{"compound": "BaLaCr2O6", "space_group": "No. 123", "method": "r2SCAN+U", "mean atomic volume [Å^3/atom]": 12}
{"compound": "U3Cu4P4N2", "space_group": "No. 139", "method": "DFT-r2SCAN", "mean atomic volume [Å^3/atom]": 15}
{"compound": "Ta3B2C2", "space_group": "Immm", "method": "DFT-PBE", "mean atomic volume [Å^3/atom]": 10}
{"compound": "RbLiMnO2", "space_group": "Amm2", "method": "DFT-r2SCAN", "mean atomic volume [Å^3/atom]": 15}
{"compound": "Ti4MoSi3", "space_group": "I4/mcm", "method": "DFT-r2SCAN", "mean atomic volume [Å^3/atom]": 15}
{"compound": "Ca2P2Se6", "space_group": "No. 14", "experimental value": "volume = 24.90 Å³/atom (diffraction)", "method": "r2SCAN+rVV10", "mean atomic volume [Å^3/atom]": 25}
{"compound": "LaCuO2", "space_group": "Pa-3", "experimental value": "LaCuO2 (R-3m): volume = 18.10 Å³/atom (diffraction)", "method": "DFT-PBE", "mean atomic volume [Å^3/atom]": 15}
{"compound": "MgCN2", "space_group": "No. 122", "method": "DFT-PBE", "mean atomic volume [Å^3/atom]": 8}
{"compound": "Ag2CuZrF8", "space_group": "No. 2", "method": "DFT-r2SCAN", "mean atomic volume [Å^3/atom]": 14}
{"compound": "Ba2Lu2O4Te", "space_group": "No. 65", "method": "DFT-PBE", "mean atomic volume [Å^3/atom]": 21}
{"compound": "AgMnF4", "space_group": "No. 2", "method": "DFT-PBE", "mean atomic volume [Å^3/atom]": 16}
{"compound": "Mg2PoTe", "space_group": "No. 122", "method": "r2SCAN+rVV10", "mean atomic volume [Å^3/atom]": 35}
{"compound": "beta-Lu2Si2O7", "experimental value": "volume = 12.51 Å³/atom (293 K, diffraction)", "method": "PBE0", "mean atomic volume [Å^3/atom]": 13}
{"compound": "CaLa2NiO6", "space_group": "No. 14", "method": "r2SCAN+U", "mean atomic volume [Å^3/atom]": 13}
{"compound": "Cs3NiO3", "space_group": "No. 11", "method": "DFT-r2SCAN", "mean atomic volume [Å^3/atom]": 27}
{"compound": "Ag3Co(CN)6", "space_group": "No. 162", "method": "DFT-r2SCAN", "mean atomic volume [Å^3/atom]": 18}
{"compound": "LiAlSiO4", "space_group": "No. 82", "experimental value": "LiAlSiO4 (Pna21): volume = 11.54 Å³/atom (diffraction)", "method": "DFT-r2SCAN", "mean atomic volume [Å^3/atom]": 11}
{"compound": "Sr2AsH", "space_group": "No. 166", "method": "DFT-PBE", "mean atomic volume [Å^3/atom]": 28}
{"compound": "HfSCl", "space_group": "No. 59", "method": "DFT-r2SCAN", "mean atomic volume [Å^3/atom]": 23}
{"compound": "Ac6CoPd2", "space_group": "P-62m", "method": "DFT-PBEsol", "mean atomic volume [Å^3/atom]": 30}
{"compound": "TlPb2Br5", "space_group": "No. 140", "method": "DFT-PBE", "mean atomic volume [Å^3/atom]": 34}
{"compound": "Na2MgSe2", "space_group": "No. 14", "method": "r2SCAN+rVV10", "mean atomic volume [Å^3/atom]": 24}
{"compound": "Li2Mn2GaTe5", "space_group": "No. 4", "method": "DFT-r2SCAN", "mean atomic volume [Å^3/atom]": 31}
{"compound": "CsNiCrBr6", "space_group": "No. 216", "method": "r2SCAN+U", "mean atomic volume [Å^3/atom]": 30}
{"compound": "Sr3CuO2F4", "space_group": "No. 123", "method": "DFT-r2SCAN", "mean atomic volume [Å^3/atom]": 15}
{"compound": "InAlSnCl6", "space_group": "No. 33", "method": "HSEsol", "mean atomic volume [Å^3/atom]": 34}
{"compound": "Nb9Se", "space_group": "No. 12", "method": "DFT-r2SCAN", "mean atomic volume [Å^3/atom]": 18}
{"compound": "K2Ge2O3", "space_group": "No. 199", "method": "DFT-r2SCAN", "mean atomic volume [Å^3/atom]": 18}
{"compound": "FePd3B", "space_group": "No. 62", "method": "DFT-r2SCAN", "mean atomic volume [Å^3/atom]": 13}
{"compound": "UGaAl", "space_group": "No. 191", "method": "DFT-r2SCAN", "mean atomic volume [Å^3/atom]": 21}
{"compound": "Sc2MnFeNi8", "space_group": "No. 115", "method": "DFT-r2SCAN", "mean atomic volume [Å^3/atom]": 13}
{"compound": "K3CoF6", "space_group": "No. 2", "method": "r2SCAN+U", "mean atomic volume [Å^3/atom]": 16}